Calculated properties

HSE06 run on MgZn3O4 [P3m1], indium-for-zinc substitution (In_{Zn}) (site 2 of 3), 16.7% In (remark: doubtful) finished: net spin moment of the cell = 0.440 μB, largest spin moment on one atom = 0.108 μB
r²SCAN run on novgorodovaite (CaCH2O3Cl) finished: lattice constant a = 9.808 Å, lattice constant b = 7.329 Å, lattice constant c = 6.933 Å [observed: b = 7.38 Å (single crystal, 297 K, single-crystal X-ray diffraction, on the paper's own axes)]